NbWS$_{4}$ (C2/m), atomically thin sheet, 1 layer
functional: LDA
remark: doubtful: it includes the strain energy of another functional's geometry
ΔH$_{f}$: -1.15 eV per atom

Ge$_{5}$Si (Imm2)
functional: PBE
ΔH$_{f}$: 0.01 eV per atom

baddeleyite-type TaNO
functional: r2SCAN
ΔH$_{f}$: -2.20 eV per atom

AlTaO$_{4}$ (Cmc2$_{1}$)
functional: LAK
remark: doubtful: it includes the strain energy of another functional's geometry
ΔH$_{f}$: -3.04 eV per atom

HfSnS$_{2}$Se$_{2}$ (Pm)
functional: PET-OMat-S+D3(BJ) (machine-learned potential)
ΔH$_{f}$: -0.94 eV per atom

AgTaS$_{3}$ (Cmcm)
functional: PBEsol
ΔH$_{f}$: -0.76 eV per atom

AuCuSn$_{8}$ (C222)
functional: r2SCAN
remark: doubtful: it includes the strain energy of another functional's geometry
ΔH$_{f}$: 0.08 eV per atom

TiSiN$_{2}$O (Cc)
functional: PBEsol
ΔH$_{f}$: -1.80 eV per atom

WMoSe$_{4}$ (Pmma)
functional: r2SCAN
remark: doubtful: it includes the strain energy of another functional's geometry
ΔH$_{f}$: -0.66 eV per atom

HfZrN$_{2}$ (Pmma)
functional: PBEsol
ΔH$_{f}$: -1.93 eV per atom

Al$_{2}$In$_{2}$GaP$_{5}$ (Pm)
functional: r2SCAN+D3(BJ)-ATM
remark: doubtful: it includes the strain energy of another functional's geometry
ΔH$_{f}$: -0.52 eV per atom

LaPd$_{2}$Sb$_{2}$ (P4/nmm)
functional: PBEsol
ΔH$_{f}$: -0.91 eV per atom

SnS$_{2}$ (I-42d)
functional: MACE-MPA-0 (machine-learned potential)
ΔH$_{f}$: -0.32 eV per atom
expt.: SnS2 (P-3m1): formation enthalpy = -167 kJ/mol (298 K)

MoV$_{4}$Si$_{3}$ (I4/mcm)
functional: LDA
ΔH$_{f}$: -0.56 eV per atom

Si$_{2}$CGe (P3m1)
functional: PBEsol
ΔH$_{f}$: 0.40 eV per atom

MgZnAl$_{4}$O$_{8}$ (F-43m)
functional: MS2
remark: doubtful: it includes the strain energy of another functional's geometry
ΔH$_{f}$: -2.85 eV per atom

orthorhombic PtGe
functional: SCAN
remark: doubtful: it includes the strain energy of another functional's geometry
ΔH$_{f}$: -0.63 eV per atom
expt.: formation enthalpy = -90.79 kJ/mol (direct synthesis calorimetry)

CdSiO$_{3}$ (C2/m)
functional: MACE-MPA-0 (machine-learned potential)
ΔH$_{f}$: -1.98 eV per atom
expt.: CdSiO3 (phase not stated): formation enthalpy = -1189 kJ/mol (298 K)

Ge4S2SeTe (Pm)
functional: LDA
remark: doubtful: it includes the strain energy of another functional's geometry
ΔH$_{f}$: -0.21 eV per atom

NiAl$_{5}$ (Cmmm)
functional: revPBE
remark: doubtful: it includes the strain energy of another functional's geometry
ΔH$_{f}$: -0.16 eV per atom

RbAgHfTe$_{3}$ (P2$_{1}$/m)
functional: PW91
remark: doubtful: it includes the strain energy of another functional's geometry
ΔH$_{f}$: -0.77 eV per atom

Ru$_{4}$Rh$_{2}$CoNiAl$_{8}$ (Cmmm)
functional: PET-OMat-S (machine-learned potential)
ΔH$_{f}$: -0.76 eV per atom

Si$_{2}$CO$_{2}$ (I-4m2)
functional: MACE-MPA-0+D3(BJ) (machine-learned potential)
remark: doubtful: it relaxed to a cell whose proportions differ from the given one's by over 8%
ΔH$_{f}$: -1.65 eV per atom

SnCa3Hf4O12 (Im-3)
functional: PBEsol
ΔH$_{f}$: -3.24 eV per atom

TiCrC2 (R-3m)
functional: PBEsol
ΔH$_{f}$: -0.44 eV per atom

WVSe2S2, sheet
functional: PBEsol
ΔH$_{f}$: -0.78 eV per atom

Ga$_{2}$BAl$_{3}$As$_{6}$ (P31m)
functional: PBEsol
ΔH$_{f}$: -0.26 eV per atom

Ga$_{4}$Sb$_{3}$As (P-43m)
functional: PBE
ΔH$_{f}$: -0.19 eV per atom

Zn2AsBr (R3m)
functional: LDA
ΔH$_{f}$: -0.39 eV per atom

Cd$_{4}$ZnSe$_{5}$ (Cm)
functional: PW91
ΔH$_{f}$: -0.64 eV per atom

HfZrS4 (P2/m)
functional: PET-OMAD-S+D3(BJ) (machine-learned potential)
ΔH$_{f}$: -1.71 eV per atom

Sc2Ge2Se5 (P-3m1)
functional: PET-OMat-S (machine-learned potential)
remark: doubtful: it includes the strain energy of another functional's geometry
ΔH$_{f}$: -0.98 eV per atom